Simulation summary

| compound | space group | case | method | remark | volume per atom [Å³/atom] | experiment |
|---|---|---|---|---|---|---|
| C12H30I4N2 | C2/m | at p = 6 GPa | SevenNet-0+D3(BJ) (machine-learned potential) | - | 8.3 | C12H30I4N2 (C2/m) at ambient pressure: volume 11.72 Å³/atom (295 K, diffraction) |
| Sn2Re2Se5Te3 | P3m1 | at p = 6 GPa | r2SCAN+rVV10 | - | 22.6 | - |
| Ba2CuSi2O7 | P-421m | - | r2SCAN+rVV10 | - | 15.1 | volume 15.19 Å³/atom (diffraction) |
| RuIr3Ni4Ge4 | P3m1 | - | GGA-PBEsol | - | 12.9 | - |
| W3GaC2 | P63/mmc | -0.8% biaxial strain parallel to (0001) | r2SCAN meta-GGA | - | 12.3 | - |
| CsLuS2 | R-3m | - | Hartree-Fock | - | 31.1 | - |
| AgCrP2S6 | P2/c | under uniaxial strain of -1.2% in the [001] direction | rev-vdW-DF2 | not the ground state | 20.0 | unstrained AgCrP2S6 (P2/c): volume 20.32 Å³/atom (diffraction) |
| Ga2Al2B3As7 | R3m | - | HSE06 hybrid DFT | - | 18.7 | - |